First-principles data

[PBEsol] tetragonal Na₂PdH₄ (space group I4/mmm): atomic volume = 12.9 Å^3/atom
[MACE-MPA-0 (machine-learned potential)] tetragonal palladium monosilicide (PdSi) (space group P4/nmm): atomic volume = 14.1 Å^3/atom [measured: PdSi (Pnma): volume 14.65 Å³/atom (diffraction)]